| formula | symmetry | system | functional | remark | result | expt. |
|---|---|---|---|---|---|---|
| AgPtMg₂ | Fm3̄m | - | DFT (r2SCAN) | without LO-TO splitting | highest zone-center phonon 285 cm-1 | - |
| Cu₂GeSe₃ | P31m | - | vdW-DF2 | - | formation energy -0.22 eV/atom | Cu2GeSe3 (Cc): formation enthalpy = -173.9 kJ/mol (powder, 298 K, EMF with a solid Cu+ electrolyte) |
| loellingite FeAs₂ | - | at 4 GPa | TM | - | calculated smallest direct gap 0.635 eV | - |
| ordered Ba₀.₅Ca₀.₅S | R3̄m | +1.6% biaxial strain in the (0001) plane | LAK | - | calculated band gap 2.72 eV | - |
| CaSn2S3 | I4/mmm | +1.5% uniaxial strain along [100], other dimensions held | PET-OMAD-S (machine-learned potential) | - | energy relative to the unstrained cell 1.606 meV/atom; uniaxial stress, positive in tension 1.431 GPa | - |
| Ca2Ge3 | C2/m | - | DFT-PBEsol | without LO-TO splitting | highest zone-center phonon 209 cm-1 | - |
| AlB2-type YB2 | P6/mmm | - | DFT (r2SCAN) | - | resistivity from phonons at 300 K (in the basal plane) 14.02 μΩ cm; resistivity from phonons at 300 K (along c) 15.45 μΩ cm; electron-phonon coupling constant λ 0.410; electrons' mean free path at 300 K 9.742 nm | resistivity = 39 μΩ cm (AlB2 type, single crystal, in the basal plane), resistivity = 39 μΩ cm (298 K) |
| In₃As₂ | P3̄m1 | - | MACE-MPA-0 (machine-learned potential) | doubtful: it relaxed to a cell whose proportions differ from the given one's by over 8% | shear modulus (Hill average) 5.88 GPa; Young's modulus (Hill average) 16.59 GPa; elastic constant C11 45.07 GPa; elastic constant C12 40.00 GPa; elastic constant C13 26.13 GPa; elastic constant C33 27.87 GPa | - |
| In₂AlB₂As₅ | Cm | - | DFT (r2SCAN) | - | formation energy -0.12 eV/atom | - |
| MnCaSe₂O₈ | C2/m | - | r²SCAN+rVV10 | doubtful | hole mass (harmonic mean over directions) 3.869 m_e | - |
| AlNb2MoW2 | C2/m | - | PET-MAD-S 1.6 (machine-learned potential) | - | shear modulus (Hill average) 71.24 GPa; Young's modulus (Hill average) 189.5 GPa; highest zone-centre vibration of the computed cell 327.0 cm⁻¹; energy of mixing from AlNb2Mo3 and AlNb2W3 in the Cmmm structure 9.268 meV/atom; Poisson's ratio (Hill average) 0.330; longitudinal speed of sound in a polycrystal 4.943 km/s | - |
| ZrTl₂F₆ | P3̄m1 | +2% biaxial strain in the (0001) plane | GLLB-SC | - | calculated band gap 8.05 eV | - |
| Ba3In4O9 | R-3 | on the lattice of Ba3Sc4O9 | DFT-PBEsol | - | calculated band gap 2.09 eV | - |
| Pt₂SnSe₆ | P3̄m1 | +1.5% biaxial strain in the (0001) plane, other dimensions held | DFT (LDA) | - | density of states within about 0.2 eV of the Fermi level 0.143 states/eV per atom | - |
| CsHF | C2/m | at 1.5 GPa | HSE06+BSE | - | binding energy of the lowest direct exciton 1.192 eV; refractive index at 589 nm with excitons 1.610 | - |
| ZrV₂S₅Te | P3m1 | - | SOGGA | doubtful: it includes the strain energy of another functional's geometry | formation energy -0.92 eV/atom | - |
| Hf3C2N | P-3m1 | - | DFT (r2SCAN) | - | volume 12.2 Å³/atom | - |
| Sn₂GaMn₆Si₃ | Cmmm | - | DFT-PBEsol | - | density of states within about 0.4 eV of the Fermi level 0.897 states/eV per atom; spin polarisation near the Fermi level -46.56 %; highest zone-centre vibration of the computed cell 343.9 cm⁻¹; largest spin moment on one atom 1.630 μB | - |
| HgLi₂S₂ | I4/mmm | - | PET-OMat-S (machine-learned potential) | - | lowest optical phonon at the zone centre (negative if imaginary) -28.88 cm⁻¹ | - |
| Pt2Mo-type Ni₂Mo | Immm | - | DFT (r2SCAN) | - | lattice constant a 2.592 Å; lattice constant b 3.641 Å; lattice constant c 7.637 Å; density 9.828 g/cm³; mean distance to the nearest neighbour 2.524 Å | - |
| AgHg2InSe3S | Cm | - | TPSS | doubtful: it includes the strain energy of another functional's geometry | energy of mixing from AgHg2InS4 and AgHg2InSe4 in the Cm structure 7.627 meV/atom | - |
| BN | Fmm2 | +2% biaxial strain in the (010) plane | r²SCAN+rVV10 | - | calculated band gap 3.74 eV | unstrained BN (hexagonal, P63/mmc): band gap = 5.97 eV (single crystal) |
| SnCSi | Imm2 | -1.2% biaxial strain in the (001) plane | DFT (LDA) | - | volume 16.1 Å³/atom | - |
| CuHg2GaTe4 | I-42m | - | DFT (LDA) | - | calculated band gap 0.00 eV | - |
| HgTe | P3221 | -2% biaxial strain in the (11-20) plane | DFT (r2SCAN) | - | volume 31.8 Å³/atom | unstrained HgTe (F-43m): volume = 33.70 Å³/atom (diffraction) |
| ordered K₂S₀.₅Se₀.₅ | C2/m | - | rVV10 | - | lowest optical phonon at the zone centre (negative if imaginary) 59.43 cm⁻¹ | - |
| Ni₂Cr | Cmcm | - | DFT (r2SCAN) | - | formation energy 0.12 eV/atom | - |
| ZnCu₂Sc₃ | P4/mmm | -0.5% uniaxial strain along [110] | hybrid DFT (HSE06) | - | volume 17.9 Å³/atom | - |
| RbMgInCl6 | P312 | on the lattice of RbMgBiCl6 | DFT-PBEsol | - | lowest optical phonon at the zone centre (negative if imaginary) 48.97 cm⁻¹; mean electronic relative permittivity 2.640; long-wavelength refractive index (mean over directions) 1.625; birefringence (extraordinary less ordinary index) -0.104 | - |
| AlCuRh₂ | P4mm | - | hybrid DFT (HSE06) | - | calculated band gap 0.00 eV | - |
| Ni₂SrSi₂N | I4/mmm | +1% uniaxial strain along [100] | MACE-MPA-0 (machine-learned potential) | - | volume 15.1 Å³/atom | - |
| GaIrMo₄Nb₂ | Pm | - | hybrid DFT (HSE06) | - | calculated band gap 0.00 eV | - |